How well do first-principles methods describe (CH6N3)(H2AsO4) (P21/c)?

Volume
- calculated, r²SCAN+D3(BJ)-ATM: 9.162 Å³/atom
- calculated, PET-MAD-S 1.6+D3(BJ) (machine-learned potential): 9.133 Å³/atom
- calculated, r²SCAN+rVV10: 9.02 Å³/atom
- calculated, HSE06+D3: 9.252 Å³/atom
- calculated, r²SCAN+D3(BJ): 9.095 Å³/atom
- calculated, rVV10: 9.357 Å³/atom
- measured: 9.58 Å³/atom (295 K, diffraction)